Computed values

When InGa4P5 (R3m) is calculated with PET-OMat-S (machine-learned potential) (remark: without LO-TO splitting), the highest optical phonon frequency at Γ is 372 cm^-1.
When TiZr<sub>2</sub>HfSi<sub>4</sub> (Pmm2, no. 25) is calculated with PET-OMat-S (machine-learned potential) (remark: without LO-TO splitting), the highest optical phonon frequency at Γ is 362 cm^-1.
We ran MACE-MPA-0 (machine-learned potential) on Cu<sub>2</sub>ZnSnSe<sub>4</sub> (I-42m, no. 121) (remark: without LO-TO splitting) and found that its highest optical phonon frequency at Γ is 211 cm^-1. In experiments on Cu2ZnSnSe4 (I-4), the highest zone-centre phonon is 236 cm⁻¹ (powder, Raman).
When WC-type MoN (P-6m2) is calculated with MACE-MPA-0 (machine-learned potential) (remark: without LO-TO splitting), the highest optical phonon frequency at Γ is 520 cm^-1.
We ran EAM (force field) on Co<sub>2</sub>NiCu (Cm, no. 8) (remark: without LO-TO splitting) and found that its highest optical phonon frequency at Γ is 311 cm^-1.
We ran MACE-MPA-0 (machine-learned potential) on Li2ScSbS4 (C2/m) (remark: without LO-TO splitting) and found that its highest optical phonon frequency at Γ is 302 cm^-1.
We ran DFT-LDA on ordered Sn<sub>0.25</sub>Si<sub>0.25</sub>Ge<sub>0.5</sub> (P-4m2, no. 115) (remark: without LO-TO splitting) and found that its highest optical phonon frequency at Γ is 373 cm^-1.
We ran MACE-MPA-0 (machine-learned potential) on SrPbHf2O6 (P4/mmm) (remark: without LO-TO splitting) and found that its highest optical phonon frequency at Γ is 769 cm^-1.
When Mg<sub>2</sub>LaNbO<sub>6</sub> (C2/m, no. 12) is calculated with MACE-MPA-0 (machine-learned potential) (remark: without LO-TO splitting), the highest optical phonon frequency at Γ is 743 cm^-1.
When ordered In<sub>0.5</sub>Ga<sub>0.5</sub>Te (P-6m2, no. 187) is calculated with PBE+D3(BJ) (remark: without LO-TO splitting), the highest optical phonon frequency at Γ is 271 cm^-1.
When ordered Hf<sub>0.375</sub>Ti<sub>0.625</sub>N (P4mm, no. 99) is calculated with SevenNet-l3i5 (machine-learned potential) (remark: without LO-TO splitting), the highest optical phonon frequency at Γ is 567 cm^-1.
When PbCl2 (P63mc) is calculated with rev-vdW-DF2 (remark: without LO-TO splitting), the highest optical phonon frequency at Γ is 188 cm^-1.
We ran GGA-PBEsol on cubic BaTiO<sub>3</sub> (Pm-3m, no. 221) (remark: without LO-TO splitting) and found that its highest optical phonon frequency at Γ is 467 cm^-1. Experiment gives BaTiO3 (tetragonal perovskite, P4mm) a highest zone-centre phonon of 520 cm⁻¹ (powder, 300 K, Raman spectroscopy).
When RbH (Fm-3m) (on the lattice of CsH) is calculated with GGA-PBEsol (remark: without LO-TO splitting), the highest optical phonon frequency at Γ is 298 cm^-1.
We ran PET-OMat-S (machine-learned potential) on Co<sub>2</sub>NiPt (I4/mmm, no. 139) (remark: without LO-TO splitting) and found that its highest optical phonon frequency at Γ is 241 cm^-1.
When BiMn<sub>2</sub>VO<sub>7</sub> (Cm, no. 8) is calculated with MACE-MPA-0 (machine-learned potential) (remark: without LO-TO splitting), the highest optical phonon frequency at Γ is 750 cm^-1.
We ran revPBE on CuAu-I ordered In<sub>0.5</sub>Ga<sub>0.5</sub>As (under biaxial strain of -1.5% in the (001) plane) (remark: without LO-TO splitting) and found that its highest optical phonon frequency at Γ is 232 cm^-1.
We ran GGA-PBEsol on wurtzite LiF (P6<sub>3</sub>mc, no. 186) (under biaxial strain of -1% in the (0001) plane) (remark: without LO-TO splitting) and found that its highest optical phonon frequency at Γ is 546 cm^-1. Measurements on unstrained LiF (Fm-3m) find a highest zone-centre phonon of 305.2 cm⁻¹.
When chalcopyrite MgSiP<sub>2</sub> (under biaxial strain of +3% in the (001) plane) is calculated with GGA-PBE (remark: without LO-TO splitting), the highest optical phonon frequency at Γ is 462 cm^-1.
When YSc<sub>2</sub>Al<sub>3</sub>N<sub>6</sub> (C2/m, no. 12) (under biaxial strain of +2% in the (001) plane) is calculated with GGA-PBEsol (remark: without LO-TO splitting), the highest optical phonon frequency at Γ is 674 cm^-1.
When YPaO4 (I41/amd) is calculated with r²SCAN (remark: without LO-TO splitting), the highest optical phonon frequency at Γ is 664 cm^-1.
When K<sub>2</sub>HF (P4/mmm, no. 123) (biaxially strained by +3% in the (110) plane, cell otherwise fixed) is calculated with r²SCAN (remark: without LO-TO splitting), the highest optical phonon frequency at Γ is 623 cm^-1.
We ran GGA-PBEsol on CsKF2 (P4/mmm) (remark: without LO-TO splitting) and found that its highest optical phonon frequency at Γ is 205 cm^-1.
We ran SevenNet-l3i5 (machine-learned potential) on Rh<sub>3</sub>Ge<sub>2</sub>Se<sub>2</sub> (R-3m, no. 166) (remark: without LO-TO splitting) and found that its highest optical phonon frequency at Γ is 278 cm^-1.
We ran GGA-PBE on RuSi<sub>2</sub> (Fm-3m, no. 225) (same cell size and shape as CoSi<sub>2</sub>) (remark: without LO-TO splitting) and found that its highest optical phonon frequency at Γ is 382 cm^-1.
When ordered InAs<sub>0.5</sub>Sb<sub>0.5</sub> (P-4m2, no. 115) is calculated with GGA-PBEsol (remark: without LO-TO splitting), the highest optical phonon frequency at Γ is 199 cm^-1.
When Zr5SiN8 (I-4) is calculated with PET-OMat-S (machine-learned potential) (remark: without LO-TO splitting), the highest optical phonon frequency at Γ is 774 cm^-1.
We ran PET-MAD-S 1.6 (machine-learned potential) on In<sub>4</sub>Al<sub>4</sub>P<sub>4</sub>Sb<sub>3</sub>As (R3m, no. 160) (under biaxial strain of +1% in the (0001) plane) (remark: without LO-TO splitting) and found that its highest optical phonon frequency at Γ is 411 cm^-1.
We ran PET-OMat-S (machine-learned potential) on beta′-TaRu (remark: without LO-TO splitting) and found that its highest optical phonon frequency at Γ is 146 cm^-1.
When CdI2-type SnSe<sub>2</sub> (uniaxial strain ∥ [1-100]: -1%) is calculated with PBE+D3(BJ) (remark: without LO-TO splitting), the highest optical phonon frequency at Γ is 242 cm^-1.
When HfSnSi<sub>2</sub>O<sub>8</sub> (Pmmm, no. 47) is calculated with MACE-MPA-0 (machine-learned potential) (remark: without LO-TO splitting), the highest optical phonon frequency at Γ is 894 cm^-1.
We ran GGA-PBEsol on Lu<sub>2</sub>O<sub>3</sub> (P-3m1, no. 164) (remark: without LO-TO splitting) and found that its highest optical phonon frequency at Γ is 546 cm^-1. In the lab, Lu2O3 (Ia-3) shows a highest zone-centre phonon of 612 cm⁻¹ (Raman).